Calculated properties

The (11-20) surface of BaMg2Ag2Ga2 (R-3m) (11.3 Å film) was studied in r2SCAN meta-GGA (remark: doubtful), where its DOS within ~0.2 eV of E_F equals 0.539 states/eV per atom. The (100) face of tetragonal RbLi2F3 (I4/mmm) (slab thickness = 7.7 Å) was studied in WC, where its CBM depth below vacuum equals 0.99 eV. The (100) surface of SnTaO3 (C2) (10.3 Å film) was studied in DFT (PBEsol), where its surface energy equals 0.68 J m-2. Within vdW-DF, the (010) surface of Ba6Mg2In (Fmmm) (14.9 Å film) is found to have a DOS within ~0.2 eV of E_F of 0.846 states/eV per atom. Within DFT (PBEsol), a neutral Ni monovacancy (VNi) (site 1 of 2) in hexagonal CoPtNi6 (P-6m2) (24-atom supercell) is found to have an average outward relaxation of the first-neighbor shell around the defect of -0.023 Å and a largest atomic shift in the host crystal of 0.075 Å. Within mBEEF, substitutional Hg on the Al site (HgAl) (next to 6 Al and 6 Ti) in r-TiAl2 (1/16 substitution) (remark: doubtful: it includes the strain energy of another functional's geometry) is found to have a substitution energy E_sub of 0.60 eV. Within r2SCAN meta-GGA, a neutral H interstitial defect (H(i)) in rhombohedral MgPt2Zn2Ga2 (R-3m) (28-atom supercell) is found to have a largest atomic shift in the host crystal of 0.448 Å. Within r2SCAN meta-GGA, Sn2Ge6Se3Te5 (Pm) is found to have a theoretical HOMO-LUMO energy gap ΔE_HL of 0.000 eV. Within HSE06 hybrid DFT, orthorhombic Li2SiO3 (Cmc2_1) is found to have a theoretical largest E_g near the Fermi energy of 7.199 eV and a theoretical HOMO-LUMO energy gap ΔE_HL of 7.199 eV. Within revPBE0, zircon-type ScVO4 (I41/amd) is found to have a theoretical largest E_g near the Fermi energy of 5.026 eV and a theoretical HOMO-LUMO energy gap ΔE_HL of 5.026 eV. When it is measured, the optical gap is 3.49 eV (77 K, lowest band of the luminescence excitation spectrum). Within HSE06 hybrid DFT, a neutral Pb monovacancy (VPb) (site 2 of 3) in monoclinic Pb5SnTe6 (P2/m) (24-atom supercell, referenced to the pure elements) (remark: doubtful: it includes the strain energy of another functional's geometry) is found to have an E_f of 2.20 eV. rhombohedral Ta4Nb2VC7 (R3m) was studied in DFT (PBEsol), where its DOS within ~0.4 eV of E_F equals 0.368 states/eV per atom, its isotropic shear modulus μ (Hill approximation) equals 222.2 GPa, its VRH Young's modulus equals 544.9 GPa, its C11 equals 614.2 GPa, its C12 equals 169.6 GPa and its C13 equals 213.3 GPa. tetragonal BaAl2S4 (P4/nbm) was studied in DFT (PBEsol), where its average volume per atom equals 24.7 Å^3/atom. The (100) surface of RbNaSe (P4/nmm) (9.6 Å film) was studied in r2SCAN meta-GGA, where its theoretical min. direct gap equals 2.287 eV. Within r2SCAN+rVV10, the (100) surface of CaNiPN (P4/nmm) (10.9 Å film) is found to have a work function φ of 3.35 eV. The (10-10) surface of CaCuAs (P-62m) (17.5 Å film) was studied in HSE06 hybrid DFT, where its ionisation energy equals 2.58 eV. Ga substituting for Si in CsSiP2O7F (P21) (1 in 4) was studied in r2SCAN+rVV10, where its net spin magnetic moment per cell equals 1 μB and its maximum spin magnetic moment on a single atom equals 0.097 μB. The (100) face of tetragonal CoAlGe (P4/nmm) (slab thickness = 7.8 Å) was studied in optB86b-vdW (remark: doubtful: the differences between the cells may be largely numerical noise or rounding), where its work function φ equals 4.87 eV. Within vdW-DF2, substitutional Ba on the Cs site (BaCs) in tetragonal CsAgCl3 (I4/mmm) (1/6 substitution) is found to have a substitution energy E_sub of -3.04 eV. Substitutional Bi on the Pb site (BiPb) in tetragonal Pb2FeNbO6 (I4/mmm) (1/6 substitution) was studied in HSE06 hybrid DFT (remark: not the ground state), where its net spin magnetic moment per cell equals 14 μB and its maximum spin magnetic moment on a single atom equals 4.135 μB. Within EV93, a (100)-oriented film of Sr2ZnPAs (around 14 Å in thickness, indices relative to the ordered structure's axes, outermost P exchanged for Bi) is found to have a DOS within ~0.2 eV of E_F of 0.317 states/eV per atom. Within r2SCAN meta-GGA, substitutional Cl on the S site (ClS) (next to 3 Ti) in trigonal TiMoS2Se2 (P3m1) (1/8 substitution) (remark: doubtful: it includes the strain energy of another functional's geometry) is found to have a substitution energy E_sub of -0.64 eV. Within HSE06 hybrid DFT, a neutral N interstitial (N(i)) in hexagonal Ba3RuN3 (P6_3/m) (28-atom supercell, referenced to the pure elements) (remark: doubtful: it includes the strain energy of another functional's geometry) is found to have an E_f of 0.06 eV. N substituting for O (6-fold site) in BaPbTa2O6 (Cmmm) (1 in 18) was studied in vdW-DF2, where its substitution energy E_sub equals 2.41 eV.